Computed values

compound, symmetry, case, functional, remark, calculated band gap Eg [eV], experimental value
CsGdHgSe3, Cmcm, on the r2SCAN+rVV10 structure, r2SCAN0, -, 3.23, "band gap = 2.53 eV (orthorhombic, single crystal, (001) face)"
matlockite-type BiOBr, -, -, revTPSS, it relaxed far from the starting structure, 2.48, band gap = 2.8 eV
CsCl-type TlBr, Pm-3m, on the r2SCAN+rVV10 structure, an optimally tuned hybrid with spin-orbit coupling, -, 2.30, band gap = 2.68 eV (CsCl type)
rock-salt LaSb, -, on the r2SCAN+rVV10 structure, TASK, -, 0.23, "band gap = 0 eV (NaCl type, a metal, no gap)"
Fe2B2O5, P-1, on the r2SCAN+U structure, r2SCAN0, -, 4.57, band gap = 3.6 eV (absorption edge from diffuse reflectance)
marcasite-type RuSb2, -, -, r2SCAN+D4, -, 0.15, "band gap = 0.29 eV (marcasite, single crystal, electrical resistivity)"
TeI4, I41/amd, -, BEEF-vdW, -, 1.77, -
trigonal Cs3Sb2Cl9, P321, -, HSE06 hybrid DFT, -, 3.05, "optical gap = 2.86 eV (single crystal, 295 K, UV-vis absorption edge)"